Calculated properties

1. lithium calcium ruthenium oxide LiCa$_{2}$RuO$_{6}$ [I4/m, No. 87]: HSE06 (remark: doubtful: the cell's symmetry or starting geometry may have kept it from a lower structure) mean density of states in a window of roughly ±0.2 eV centred on E$_{F}$ 0.227 states/eV per atom, spin polarization P close to the Fermi level 100 %
2. cobalt gold nickel silicide CoAu$_{2}$Ni$_{3}$Si$_{6}$ [P4mm, No. 99]: HSE06 (remark: doubtful: it includes the strain energy of another functional's geometry) formation energy per atom -0.11 eV/atom
3. PbZrO3 [R-3c]: revTPSS m$_{h}$* (harmonic average over directions) 0.684 mₑ, median optical transition energy 5.961 eV
4. Ti-Fe-Au compound Ti$_{5}$Fe$_{4}$Au [P4/mmm, No. 123]: SG4 V/N 13.2 A^3/atom
5. Co-Ni compound CoNi$_{5}$ [P$\bar{6}$2m, No. 189]: EAM (force field) V/N 11.0 A^3/atom
6. PbBiSe2F [P4/nmm]: PBEsol V/N 24.4 A^3/atom
7. Li$_{2}$RaGeSe$_{4}$ [I$\bar{4}$2m, No. 121], -2.4% [100] uniaxial strain: PBEsol calculated VBM–CBM gap 1.30 eV
8. bcc Fe [Im$\bar{3}$m, No. 229], -1.6% [111] uniaxial strain: PET-OMat-S (machine-learned potential) V/N 11.3 A^3/atom [observed: unstrained Fe (Im-3m): volume 11.64 Å³/atom (10 K, diffraction)]